Calculated properties

Formula	Space group	Case	Theory	Remark	Result	experiment
Fe3Te2	Ibam	-	r2SCAN+rVV10	-	density of states at the Fermi level 0.45 per eV per atom	-
Y8Co5	P21/c	-	r2SCAN meta-GGA	-	plasma energy 0.90 eV; r.m.s. Fermi speed 1.02 ×10⁵ m/s; bulk resistivity × electron mean free path 67.5 ×10⁻¹⁶ Ω m²; ħω_p,min 0.63 eV; Drude plasma energy (maximum over directions) 1.09 eV; ρλ along the most favorable axis 47.7 ×10⁻¹⁶ Ω m²	-
Rb3PuF6	C2, No. 5	-	r2SCAN meta-GGA	-	energy separation to the next valence band of the same spin 0.18 eV	-
CsMg2Zn2P3	P-4m2, No. 115	-	r2SCAN + SOC	-	valence-band spin-splitting energy 9 meV; coefficient α of the SOC-induced valence-band spin splitting 0.10 eV Å; spin splitting ΔCB 0.00 meV	-
ScCo3Al2	P-3m1, No. 164	-	r2SCAN meta-GGA	-	plasma energy 2.83 eV; r.m.s. Fermi speed 3.34 ×10⁵ m/s; bulk resistivity × electron mean free path 21.9 ×10⁻¹⁶ Ω m²; ħω_p,min 2.55 eV; Drude plasma energy (maximum over directions) 2.96 eV; ρλ along the most favorable axis 20.4 ×10⁻¹⁶ Ω m²	-
KNa4Cl5	R-3m, No. 166	-	r2SCAN meta-GGA	-	heat of formation -2.1 eV/atom	-
La6Ag3Ga	P21/m	-	r2SCAN meta-GGA	-	distance between the nearest lanthanum and silver atoms 3.00 angstrom; distance between the nearest lanthanum and gallium atoms 3.09 angstrom	-
K3Mn2O8	C2/m, No. 12	-	r2SCAN+U	-	atomic volume 15 Å^3/atom	-
CsAu5Ga9	P63/mmc	-	r2SCAN meta-GGA	-	density of states at the Fermi level 0.34 per eV per atom	-
Bi2CuIrO8	Cmmm, No. 65	-	r2SCAN meta-GGA	-	μ0M 0.17 T; spin polarization at EF -69 %	-
C14H30N4O10	P-1, No. 2	-	r2SCAN+rVV10	-	atomic volume 9 Å^3/atom	-
ScNiCuSn	F-43m, No. 216	-	r2SCAN meta-GGA	-	elastic stiffness constant C11 162 GPa; elastic stiffness constant C12 110 GPa; elastic stiffness constant C44 77.8 GPa	-
FePSe	P2_1/c, No. 14	57Fe Mössbauer spectrum	r2SCAN meta-GGA	-	Fe Mössbauer shift δ (w.r.t. alpha-Fe) 0.17 mm/s; quadrupole splitting ΔEQ of Fe -1.02 mm/s; electric field gradient Vzz at Fe -6.01 ×10²¹ V/m²; EFG asymmetry parameter η at the Fe site 0.32	-
GdFeO3-type YTiO3	-	-	r2SCAN+U	-	4d orbital population per Y atom (occupied states) 1.2; barycentre of the filled part of the Y 4d band referenced to the valence band edge Ev -5.45 eV; 3d orbital population per Ti atom (occupied states) 2.1; barycentre of the filled part of the Ti 3d band referenced to the valence band edge Ev -3.61 eV; 2p orbital population per O atom (occupied states) 5.0; barycentre of the filled part of the O 2p band referenced to the valence band edge Ev -4.94 eV	-
ZrTi3	Cmcm, No. 63	-	r2SCAN meta-GGA	-	heat of formation 0.1 eV/atom	-
FeCo3	I4/mmm, No. 139	-	r2SCAN meta-GGA	metallic, and in good metals electrons carry most of the heat	Pugh's ratio B/G 3.17; longitudinal sound velocity vL 5.74 km/s; shear sound velocity 2.71 km/s; average sound speed v_avg 3.05 km/s; Debye temperature 407 K; minimum phonon thermal conductivity 1.3 W/(m K)	-
Mg2Rh3Ga	P-3m1, No. 164	-	r2SCAN meta-GGA	-	density of states at the Fermi level 0.35 per eV per atom	-
ZrMnAu4	P4/mmm, No. 123	-	r2SCAN meta-GGA	-	elastic stiffness constant C11 161 GPa; elastic stiffness constant C12 138 GPa; elastic stiffness constant C13 120 GPa; elastic stiffness constant C33 218 GPa; elastic stiffness constant C44 49.9 GPa; elastic stiffness constant C66 92.7 GPa	-
(NO2)BiF6	Cmmm, No. 65	-	HSE06 hybrid DFT	-	calculated E_gap 5.1 eV	-
Rb2PtCl4F2	I4/mmm	-	r2SCAN+rVV10 shifted to the HSE06 gap	-	RI at 589 nm (polarization ⊥ c) 1.93; n (E ∥ c, λ = 589 nm) 1.70	-
NiMnS4	Imma	-	HSE06 hybrid DFT	-	calculated minimum direct band gap 0.35 eV	-
LiZr2N3	Immm, No. 71	-	r2SCAN meta-GGA	-	m*h,b 0.19 m₀; hole eff. mass (a direction) 0.87 m₀; c-axis hole mass mh,c 11 m₀	-
Cu15Al4Ge	P4/mmm, No. 123	-	r2SCAN meta-GGA	-	average volume of copper atoms by Bader partitioning 13.3 Å³; average volume of aluminum atoms by Bader partitioning 7.2 Å³; average volume of germanium atoms by Bader partitioning 14.8 Å³	-
rhombohedral AlF3	-	-	r2SCAN meta-GGA	-	bulk modulus K 47 GPa	bulk modulus = 53.06 GPa (powder, 295 K, diamond-anvil X-ray diffraction)